Simulation summary

hexagonal AgHgNO3 (space group #187) | HSE06+D3 | calculated minimum vertical gap between the valence and conduction bands: 2.96 eV | crystallographic density Dx: 6.76 g/cm^3 | decomposition energy (negative if stable): 134 meV atom⁻¹
tetragonal Cu2S4TiTl2 (space group #132) | HSE06 | calculated minimum vertical gap between the valence and conduction bands: 2.28 eV
AgHg4Te4I (space group Cm) | HSE06+D3 | calculated minimum vertical gap between the valence and conduction bands: 0.77 eV | crystallographic density Dx: 7.75 g/cm^3 | decomposition energy (negative if stable): 50 meV atom⁻¹
hexagonal CdCsSb (space group #194) | HSE06 | calculated minimum vertical gap between the valence and conduction bands: 0.66 eV
triclinic B8La7Li3O24 (space group #1) | HSE06 | calculated minimum vertical gap between the valence and conduction bands: 6.54 eV
orthorhombic AgBiCdSe3 (space group #44) | HSE06 | calculated minimum vertical gap between the valence and conduction bands: 0.87 eV
tetragonal ZrCl4 (zirconium tetrachloride) (space group #141) | r2SCAN+rVV10 | calculated minimum vertical gap between the valence and conduction bands: 2.99 eV
monoclinic B2F2O7P2 (space group #5) | HSE06 | calculated minimum vertical gap between the valence and conduction bands: 8.66 eV
half-Heusler sodium zinc antimonide | HSE06 | calculated minimum vertical gap between the valence and conduction bands: 0.66 eV | crystallographic density Dx: 4.96 g/cm^3
cubic RbF (rubidium fluoride) (space group #216) | HSE06 | calculated minimum vertical gap between the valence and conduction bands: 6.91 eV [observed: RbF (Fm-3m): band gap = 10.3 eV]
monoclinic Ga2Se5 (space group #4) | HSE06 | calculated minimum vertical gap between the valence and conduction bands: 2.26 eV
cubic F6MgSn2 (space group #225) | HSE06 | calculated minimum vertical gap between the valence and conduction bands: 4.13 eV
cubic PdSSn (space group #198) | HSE06 | calculated minimum vertical gap between the valence and conduction bands: 0.71 eV | crystallographic density Dx: 7.38 g/cm^3
monoclinic Ag2Te4ThTl2 (space group #12) | HSE06 | calculated minimum vertical gap between the valence and conduction bands: 1.34 eV
orthorhombic Ga5P3SSe2 (space group #25) | HSE06 | calculated minimum vertical gap between the valence and conduction bands: 2.39 eV | crystallographic density Dx: 4.30 g/cm^3 | decomposition energy (negative if stable): 8 meV atom⁻¹
orthorhombic F2HMgRb (space group #51) | HSE06 | calculated minimum vertical gap between the valence and conduction bands: 5.81 eV
monoclinic ClGeI2Tl (space group #6) | HSE06 | calculated minimum vertical gap between the valence and conduction bands: 2.48 eV
trigonal Be2Br3F (space group #162) | HSE06 | calculated minimum vertical gap between the valence and conduction bands: 6.54 eV
orthorhombic NaPtSe2Tl (space group #36) | HSE06 | calculated minimum vertical gap between the valence and conduction bands: 1.43 eV | crystallographic density Dx: 7.63 g/cm^3 | decomposition energy (negative if stable): 20 meV atom⁻¹
SbIO6 (space group R-3) | HSE06 | calculated minimum vertical gap between the valence and conduction bands: 2.98 eV
RbHfF5 (space group Cmce) | HSE06 | calculated minimum vertical gap between the valence and conduction bands: 9.13 eV
CsGaF4 (space group P4/mmm) | HSE06 | calculated minimum vertical gap between the valence and conduction bands: 8.22 eV
monoclinic Au2CuKS2 (space group #13) | HSE06 | calculated minimum vertical gap between the valence and conduction bands: 2.44 eV
trigonal CuLiMgS2 (space group #156) | r2SCAN | calculated minimum vertical gap between the valence and conduction bands: 1.30 eV
orthorhombic Na2Se4W (space group #62) | r2SCAN+rVV10 | calculated minimum vertical gap between the valence and conduction bands: 1.72 eV
hexagonal HSeY (space group #187) | HSE06 | calculated minimum vertical gap between the valence and conduction bands: 2.73 eV
AgSbSe2 (space group R-3m) | HSE06 | calculated minimum vertical gap between the valence and conduction bands: 1.04 eV | crystallographic density Dx: 6.74 g/cm^3 | decomposition energy (negative if stable): 54 meV atom⁻¹ [observed: density = 6.6 g/cm³ (rhombohedral)]
orthorhombic Sr2Ta2O7 (strontium pyrotantalate) (space group #36) | HSE06 | calculated minimum vertical gap between the valence and conduction bands: 4.49 eV [observed: Sr2Ta2O7 (Cmcm): band gap = 4.6 eV (powder)]
RbMoO3(IO3) (space group Pna21) | HSE06 | calculated minimum vertical gap between the valence and conduction bands: 3.75 eV [observed: band gap = 3.1 eV (approximate)]
cubic KNa2Sb (space group #225) | HSE06 | calculated minimum vertical gap between the valence and conduction bands: 1.41 eV [observed: band gap = 1.0 eV (cubic, AlCu2Mn type, p-type)]
hexagonal LiO2Ta (space group #194) | HSE06 | calculated minimum vertical gap between the valence and conduction bands: 2.71 eV
EuPaS4 (space group I41/amd) | r2SCAN | calculated minimum vertical gap between the valence and conduction bands: 0.14 eV